Calculated properties

ordered In$_{0.6}$Ga$_{0.4}$As in #5
functional: MACE-MPA-0 (machine-learned potential)
Hill shear modulus: 24.12 GPa
Young's modulus E in the Hill approximation: 63.15 GPa
Voigt-Reuss-Hill Poisson ratio ν$_{VRH}$: 0.309
calculated Vickers hardness (empirical relation): 3.642 GPa
v$_{L}$ (polycrystal): 4.089 km/s
transverse sound velocity v$_{t}$ of the polycrystalline aggregate: 2.149 km/s

AuPd$_{2}$Y$_{2}$ in #127
functional: PET-OMAD-S (machine-learned potential)
Hill shear modulus: 32.03 GPa
Young's modulus E in the Hill approximation: 86.71 GPa
elastic stiffness c11: 132.6 GPa
elastic stiffness c12: 90.11 GPa
elastic stiffness c13: 79.41 GPa
elastic stiffness c33: 127.5 GPa

Ca2LaAu2 in P4/mbm
functional: GGA-PBEsol
Hill shear modulus: 20.30 GPa
Young's modulus E in the Hill approximation: 53.76 GPa
elastic stiffness c11: 82.18 GPa
elastic stiffness c12: 46.26 GPa
elastic stiffness c13: 39.79 GPa
elastic stiffness c33: 55.32 GPa

MgTl2SiTe3Se in Cm
functional: HSE
Hill shear modulus: 10.84 GPa
Young's modulus E in the Hill approximation: 27.10 GPa
enthalpy of mixing ΔH$_{mix}$ from the I$\bar{4}$2m end members MgTl$_{2}$SiTe$_{4}$ and MgTl$_{2}$SiSe$_{4}$: 2.650 meV atom⁻¹
Voigt-Reuss-Hill Poisson ratio ν$_{VRH}$: 0.250
v$_{L}$ (polycrystal): 2.311 km/s
transverse sound velocity v$_{t}$ of the polycrystalline aggregate: 1.334 km/s

ordered CsBa$_{0.5}$Sr$_{0.5}$TeF in #99
functional: vdW-DF3-opt2
Hill shear modulus: 9.98 GPa
Young's modulus E in the Hill approximation: 26.67 GPa
maximum zone-centre vibrational frequency of the computational cell: 233.7 cm^-1
Voigt-Reuss-Hill Poisson ratio ν$_{VRH}$: 0.336

AsGa$_{4}$In$_{4}$N$_{7}$ in #6
functional: GFN1-xTB (tight binding)
Hill shear modulus: 28.17 GPa
Young's modulus E in the Hill approximation: 75.70 GPa
Voigt-Reuss-Hill Poisson ratio ν$_{VRH}$: 0.344
calculated Vickers hardness (empirical relation): 4.253 GPa

NiAgCu4 in P-3m1
functional: EAM (force field)
Hill shear modulus: 29.21 GPa
Young's modulus E in the Hill approximation: 80.92 GPa
elastic stiffness c11: 159.4 GPa
elastic stiffness c12: 91.69 GPa
elastic stiffness c13: 84.46 GPa
elastic stiffness c33: 229.8 GPa

Ca$_{2}$Ir$_{3}$Rh in #166
functional: PET-MAD-S 1.6 (machine-learned potential)
Hill shear modulus: 63.18 GPa
Young's modulus E in the Hill approximation: 167.1 GPa
elastic stiffness c11: 253.9 GPa
elastic stiffness c12: 138.8 GPa
elastic stiffness c13: 91.96 GPa
elastic stiffness c33: 262.3 GPa

MnFe4 in I4/mmm
functional: MEAM (force field)
Hill shear modulus: 79.59 GPa
Young's modulus E in the Hill approximation: 205.3 GPa
elastic stiffness c11: 226.4 GPa
elastic stiffness c12: 131.6 GPa
elastic stiffness c13: 128.3 GPa
elastic stiffness c33: 234.8 GPa

Ba$_{4}$Bi$_{2}$S in #139
functional: PET-OMat-S (machine-learned potential)
Hill shear modulus: 10.41 GPa
Young's modulus E in the Hill approximation: 27.53 GPa
elastic stiffness c11: 63.11 GPa
elastic stiffness c12: 3.86 GPa
elastic stiffness c13: 10.97 GPa
elastic stiffness c33: 55.59 GPa

ordered NaTaSe$_{0.5}$S$_{1.5}$ in #156
functional: PET-OMAD-S (machine-learned potential)
Hill shear modulus: 47.55 GPa
Young's modulus E in the Hill approximation: 118.2 GPa
elastic stiffness c11: 160.6 GPa
elastic stiffness c12: 56.85 GPa
elastic stiffness c13: 34.30 GPa
elastic stiffness c33: 128.2 GPa

Bi$_{2}$PoSe$_{2}$ in #160
functional: vdW-DF-C09
Hill shear modulus: 25.29 GPa
Young's modulus E in the Hill approximation: 64.35 GPa
elastic stiffness c11: 87.73 GPa
elastic stiffness c12: 25.09 GPa
elastic stiffness c13: 34.91 GPa

Pt4PdCu7 in P-3m1
functional: SevenNet-l3i5 (machine-learned potential)
Hill shear modulus: 59.81 GPa
Young's modulus E in the Hill approximation: 162.0 GPa
elastic stiffness c11: 302.5 GPa
elastic stiffness c12: 154.1 GPa
elastic stiffness c13: 120.8 GPa
elastic stiffness c33: 276.6 GPa

As$_{2}$Ga$_{3}$In$_{3}$Sb$_{4}$ in #8
functional: GGA-PBEsol
Hill shear modulus: 26.32 GPa
Young's modulus E in the Hill approximation: 67.24 GPa
Voigt-Reuss-Hill Poisson ratio ν$_{VRH}$: 0.277
calculated Vickers hardness (empirical relation): 3.974 GPa

Co$_{4}$Ni$_{4}$ScTi$_{3}$ in #8
functional: SevenNet-l3i5 (machine-learned potential)
Hill shear modulus: 60.47 GPa
Young's modulus E in the Hill approximation: 160.9 GPa
maximum zone-centre vibrational frequency of the computational cell: 372.6 cm^-1
enthalpy of mixing ΔH$_{mix}$ from the R3m end members ScTi$_{3}$Co$_{8}$ and ScTi$_{3}$Ni$_{8}$: 4.424 meV atom⁻¹
Voigt-Reuss-Hill Poisson ratio ν$_{VRH}$: 0.330
v$_{L}$ (polycrystal): 5.733 km/s

Ba3EuTi4O10 in I4/mmm
functional: MACE-MPA-0 (machine-learned potential)
Hill shear modulus: 58.17 GPa
Young's modulus E in the Hill approximation: 149.5 GPa
maximum zone-centre vibrational frequency of the computational cell: 559.9 cm^-1
enthalpy of mixing ΔH$_{mix}$ from the P4/mmm end members Ba$_{2}$Ti$_{2}$O$_{5}$ and Eu$_{2}$Ti$_{2}$O$_{5}$: 26.30 meV atom⁻¹
Voigt-Reuss-Hill Poisson ratio ν$_{VRH}$: 0.285
v$_{L}$ (polycrystal): 5.810 km/s

CaSnO3 in Cmcm
functional: HSE
Hill shear modulus: 75.46 GPa
Young's modulus E in the Hill approximation: 193.3 GPa
Voigt-Reuss-Hill Poisson ratio ν$_{VRH}$: 0.281
v$_{L}$ (polycrystal): 6.623 km/s
transverse sound velocity v$_{t}$ of the polycrystalline aggregate: 3.657 km/s
Θ$_{D}$ (elastic): 527.4 K
experiment: CaSnO3 (Pnma): shear modulus 89.3 GPa (powder, ultrasonic interferometry); CaSnO3 (orthorhombic, Pnma): longitudinal speed of sound 6.97 km/s (polycrystal), transverse speed of sound 4.02 km/s (polycrystal)

Rb2KOCl in Cmcm
functional: SevenNet-l3i5 (machine-learned potential)
Hill shear modulus: 9.19 GPa
Young's modulus E in the Hill approximation: 23.22 GPa
Voigt-Reuss-Hill Poisson ratio ν$_{VRH}$: 0.264
v$_{L}$ (polycrystal): 3.183 km/s
transverse sound velocity v$_{t}$ of the polycrystalline aggregate: 1.803 km/s
Θ$_{D}$ (elastic): 190.6 K

CdO$_{3}$Zn$_{2}$ in #36
functional: GGA-PBEsol
Hill shear modulus: 30.62 GPa
Young's modulus E in the Hill approximation: 85.20 GPa
enthalpy of mixing ΔH$_{mix}$ from the P63mc end members ZnO and CdO: -0.404 meV atom⁻¹
Voigt-Reuss-Hill Poisson ratio ν$_{VRH}$: 0.392
v$_{L}$ (polycrystal): 5.269 km/s
transverse sound velocity v$_{t}$ of the polycrystalline aggregate: 2.225 km/s

Pd5Ni4 in Immm
functional: EAM (force field)
Hill shear modulus: 47.65 GPa
Young's modulus E in the Hill approximation: 130.0 GPa
Voigt-Reuss-Hill Poisson ratio ν$_{VRH}$: 0.364

NbRh$_{5}$ in #65
functional: PET-OMAD-S (machine-learned potential)
Hill shear modulus: 150.7 GPa
Young's modulus E in the Hill approximation: 380.6 GPa
Voigt-Reuss-Hill Poisson ratio ν$_{VRH}$: 0.263
v$_{L}$ (polycrystal): 6.245 km/s
transverse sound velocity v$_{t}$ of the polycrystalline aggregate: 3.542 km/s
Θ$_{D}$ (elastic): 486.5 K

magnesium monosulfide in #217
functional: PET-MAD-S 1.6 (machine-learned potential)
Hill shear modulus: 9.03 GPa
Young's modulus E in the Hill approximation: 25.28 GPa
elastic stiffness c11: 44.94 GPa
elastic stiffness c12: 40.95 GPa
elastic stiffness c44: 21.46 GPa
Voigt-Reuss-Hill Poisson ratio ν$_{VRH}$: 0.400

Ga$_{5}$PdRh$_{4}$ in #123
functional: PET-OMat-S (machine-learned potential)
Hill shear modulus: 51.76 GPa
Young's modulus E in the Hill approximation: 140.5 GPa
elastic stiffness c11: 240.9 GPa
elastic stiffness c12: 109.6 GPa
elastic stiffness c13: 144.2 GPa
elastic stiffness c33: 197.7 GPa

Fe$_{2}$Ni$_{7}$Pd$_{3}$ in #65
functional: PET-OMat-S (machine-learned potential)
Hill shear modulus: 75.56 GPa
Young's modulus E in the Hill approximation: 192.2 GPa
maximum zone-centre vibrational frequency of the computational cell: 273.5 cm^-1
enthalpy of mixing ΔH$_{mix}$ from the Cmmm end members Fe$_{5}$Ni$_{7}$ and Pd$_{5}$Ni$_{7}$: -36.16 meV atom⁻¹
Voigt-Reuss-Hill Poisson ratio ν$_{VRH}$: 0.272
v$_{L}$ (polycrystal): 5.018 km/s

BGaIn$_{2}$P$_{4}$ in #25
functional: GGA-PBEsol
Hill shear modulus: 45.94 GPa
Young's modulus E in the Hill approximation: 116.5 GPa
enthalpy of mixing ΔH$_{mix}$ from the Pmm2 end members Ga$_{3}$BP$_{4}$ and In$_{3}$BP$_{4}$: 33.29 meV atom⁻¹
Voigt-Reuss-Hill Poisson ratio ν$_{VRH}$: 0.268
calculated Vickers hardness (empirical relation): 6.937 GPa
v$_{L}$ (polycrystal): 5.678 km/s

ordered Cs$_{0.5}$K$_{0.5}$CaBi in #99
functional: r²SCAN
Hill shear modulus: 7.94 GPa
Young's modulus E in the Hill approximation: 20.66 GPa
elastic stiffness c11: 36.32 GPa
elastic stiffness c12: 4.70 GPa
elastic stiffness c13: 11.94 GPa
elastic stiffness c33: 26.12 GPa

ordered Cd$_{0.25}$Zn$_{0.375}$Hg$_{0.375}$S$_{0.25}$Te$_{0.75}$ in #5
functional: SevenNet-0 (machine-learned potential)
Hill shear modulus: 11.17 GPa
Young's modulus E in the Hill approximation: 30.51 GPa
maximum zone-centre vibrational frequency of the computational cell: 238.6 cm^-1
enthalpy of mixing ΔH$_{mix}$ from the Pmm2 end members CdHg$_{3}$STe$_{3}$ and CdZn$_{3}$STe$_{3}$: 2.248 meV atom⁻¹
Voigt-Reuss-Hill Poisson ratio ν$_{VRH}$: 0.366
v$_{L}$ (polycrystal): 2.928 km/s

Sc2Rh4Pt2B in I4/mmm
functional: SevenNet-0 (machine-learned potential)
Hill shear modulus: 36.87 GPa
Young's modulus E in the Hill approximation: 103.7 GPa
elastic stiffness c11: 241.4 GPa
elastic stiffness c12: 149.6 GPa
elastic stiffness c13: 157.1 GPa
elastic stiffness c33: 252.7 GPa

Mo$_{5}$TaTiW in #131
functional: MACE-MPA-0 (machine-learned potential)
Hill shear modulus: 99.14 GPa
Young's modulus E in the Hill approximation: 265.7 GPa
elastic stiffness c11: 482.9 GPa
elastic stiffness c12: 174.2 GPa
elastic stiffness c13: 175.6 GPa
elastic stiffness c33: 473.2 GPa

La$_{2}$PtSe in #166
functional: PET-OMAD-S (machine-learned potential)
Hill shear modulus: 12.99 GPa
Young's modulus E in the Hill approximation: 36.77 GPa
elastic stiffness c11: 89.38 GPa
elastic stiffness c12: 60.34 GPa
elastic stiffness c13: 62.45 GPa
elastic stiffness c33: 103.7 GPa

InS$_{3}$Si in #162
functional: PET-MAD-S 1.6+D3(BJ) (machine-learned potential)
Hill shear modulus: 20.32 GPa
Young's modulus E in the Hill approximation: 51.50 GPa
elastic stiffness c11: 122.2 GPa
elastic stiffness c12: 38.62 GPa
elastic stiffness c13: 10.17 GPa
elastic stiffness c33: 36.52 GPa

Cs2NiCl5 in I4mm
functional: PET-OMat-S (machine-learned potential)
Hill shear modulus: 4.73 GPa
Young's modulus E in the Hill approximation: 12.18 GPa
elastic stiffness c11: 14.38 GPa
elastic stiffness c12: 5.88 GPa
elastic stiffness c13: 7.64 GPa
elastic stiffness c33: 15.33 GPa